optB88-vdW run on SrCd₂Sb₂ [P3̄m1] finished: a = 4.773 angstrom, cell length c = 7.828 angstrom [observed: a = 4.709, c = 7.822 Å (diffraction)]
vdW-DF-cx run on zirconium(III) iodide [Pmmn] finished: a = 6.469 angstrom, cell parameter along the b axis = 12.544 angstrom, cell length c = 7.237 angstrom [observed: a = 6.679, b = 12.594, c = 7.292 Å (293 K, diffraction, on the paper's own axes)]
r2SCAN+D3 run on rock-salt zirconium mononitride finished: a = 4.570 angstrom [observed: a = 4.61 Å (rock salt)]
BLYP run on corundum-type Mg₄Ta₂O₉ [P3̄c1] finished: a = 5.236 angstrom, cell length c = 14.307 angstrom [observed: a = 5.165, c = 14.046 Å (diffraction)]
rVV10 run on BaZnOS [Cmcm] finished: a = 3.971 angstrom, cell parameter along the b axis = 13.050 angstrom, cell length c = 6.169 angstrom [observed: a = 3.962, b = 12.854, c = 6.117 Å (240 K, diffraction, on the paper's own axes)]
DFT (r2SCAN) run on sphalerite (zinc(II) sulfide) finished: a = 5.391 angstrom [observed: a = 5.41 Å (quoted from Landolt-Börnstein)]
hybrid DFT (HSE06) run on platinum monosulfide [P4₂/mmc] finished: a = 3.505 angstrom, cell length c = 6.056 angstrom [observed: a = 3.48, c = 6.11 Å (tetragonal, X-ray diffraction)]
PBE+U run on monazite-type lead(II) chromate finished: a = 6.919 angstrom, cell parameter along the b axis = 7.649 angstrom, cell length c = 8.829 angstrom, interaxial angle β = 126.62 degrees [observed: b = 7.434 Å (290 K, time-of-flight neutron powder diffraction, on the paper's own axes)]
DFT (r2SCAN) run on MgB4 [Pnma] finished: a = 5.488 angstrom, cell parameter along the b axis = 4.378 angstrom, cell length c = 7.380 angstrom [observed: a = 5.464, b = 4.428, c = 7.472 Å (diffraction, on the paper's own axes)]
revPBE run on mixed-valence perovskite CsAuBr₃ finished: a = 8.318 angstrom, cell length c = 12.430 angstrom [observed: a = 7.759, c = 11.308 Å (tetragonal distorted perovskite, powder X-ray diffraction)]
DFT (r2SCAN) run on Cu3PS4 [Pmn21] finished: a = 7.220 angstrom, cell parameter along the b axis = 6.291 angstrom, cell length c = 6.038 angstrom [observed: a = 7.282, b = 6.339, c = 6.075 Å (diffraction, on the paper's own axes)]
PBE0 run on Mn₄Nb₂O₉ [P3̄c1] finished: a = 5.309 angstrom, cell length c = 14.309 angstrom [observed: a = 5.335, c = 14.32 Å (diffraction)]
vdW-DF3-opt2 run on CsCl-type YAg finished: a = 3.604 angstrom [observed: a = 3.62 Å (CsCl type, 298 K)]
HSE06+D3 run on α-manganese(II) molybdate (remark: D3 may have made this false) finished: a = 10.442 angstrom, cell parameter along the b axis = 9.452 angstrom, cell length c = 7.105 angstrom, interaxial angle β = 106.29 degrees [observed: a = 10.469, b = 9.516, c = 7.143 Å (single crystal, single-crystal X-ray diffraction, on the paper's own axes)]
LAK run on Laves phase RbBi₂ finished: a = 9.837 angstrom [observed: a = 9.609 Å (C15)]
HSEsol run on ErCl3 [C2/m] finished: a = 6.792 angstrom, cell parameter along the b axis = 11.742 angstrom, cell length c = 6.795 angstrom, interaxial angle β = 108.60 degrees
DFT (PBE) run on Th3P4-type La₃Te₄ finished: a = 9.690 angstrom [observed: a = 9.628 Å (diffraction)]
DFT (LDA) run on L21 Cu₂MnIn finished: a = 6.000 angstrom [observed: a = 6.217 Å (diffraction)]
hybrid DFT (HSE06) run on Bi₂MoO₆ [P2₁/c] finished: a = 17.368 angstrom, cell parameter along the b axis = 22.688 angstrom, cell length c = 5.655 angstrom, interaxial angle β = 90.49 degrees
r2SCAN+D4 run on rock-salt vanadium mononitride [Fm3̄m] finished: a = 4.133 angstrom [observed: a = 4.14 Å (cF8)]
BEEF-vdW run on Mn₁₅Si₂₆ [I4̄2d] finished: a = 5.485 angstrom, cell length c = 64.946 angstrom [observed: a = 5.52 Å (Nowotny chimney ladder, tetragonal)]
PBE+D3 run on hcp osmium finished: a = 2.737 angstrom, cell length c = 4.321 angstrom [observed: a = 2.73, c = 4.31 Å]
vdW-DF3-opt2 run on CsHoZnTe₃ [Cmcm] finished: a = 4.358 angstrom, cell parameter along the b axis = 16.659 angstrom, cell length c = 11.541 angstrom [observed: a = 4.376, b = 16.721, c = 11.582 Å (153 K, X-ray diffraction, on the paper's own axes)]
revPBE run on Ta₄AlC₃ MAX phase finished: a = 3.148 angstrom, cell length c = 24.337 angstrom [observed: a = 3.09, c = 23.71 Å (β, 413 MAX phase)]